Computed values

Crystal; Space group; Case; Functional; Result; experiment
hafnium silicate; #141; (110) slab, thickness t = 9.3 Å; DFT-PBEsol; EA 3.44 eV; -
Ga2TeSe; R3m; sheet, 4 layers; DFT (LDA); calculated minimum direct band gap 0.366 eV; GaTe0.5Se0.5 (alloy, monoclinic, C2/m): band gap 1.8 eV (nanostructure, photoluminescence)